Simulation summary

In experiments on Na2Al2Si3O10·2H2O (Fdd2), the formation enthalpy is -5718.6 kJ/mol for Na2Al2Si3O10(H2O)2 (natrolite, 298.15 K). According to r2SCAN, orthorhombic Na₂Al₂Si₃O₁₀·2H₂O (Fdd2, orthorhombic) has a formation energy per atom of -2.50 eV per atom.
At the r2SCAN level, tetragonal BaMg₃Rh₂ (P4/nmm, tetragonal) shows a volume per atom of 25.8 Å³/atom.
Experimentally, Br2Sn (Pnma) has a band gap of 3.4 eV (powder, 300 K, diffuse reflectance) and a density of 4.923 g/cm³. At the HSE06+D3 level, trigonal Br₂Sn (P-3m1, trigonal) shows a theoretical direct gap Eg^dir of 2.66 eV and a calculated density of 4.67 g/cm3.
According to r2SCAN+rVV10, tetragonal Cl₄EuZn (I4₁/a, tetragonal) has a formation energy per atom of -2.14 eV per atom.
According to HSE06, monoclinic F₂Sn (C2/c, monoclinic) has a theoretical band-gap energy of 4.22 eV.
According to HSE06, tetragonal FHg (I4/mmm, tetragonal) has a theoretical band-gap energy of 2.28 eV.
At the r2SCAN level, Na3SbS4 (I-43m) shows a theoretical direct gap Eg^dir of 2.43 eV.
At the r2SCAN level, hexagonal AlB₅Os₄Re₂ (P-6m2, hexagonal) shows a calculated density of 15.16 g/cm3, a formation energy with respect to competing phases of 128 meV/atom, an E_coh per atom of 7.07 eV per atom and a density of states at the Fermi level of 0.39 per eV per atom.